| formula | space group | theory | cell volume per atom [Å³ per atom] | experimental value |
|---|---|---|---|---|
| UN | R-3m | r2SCAN | 15 | UN (Fm-3m): volume = 14.56 Å³/atom (diffraction) |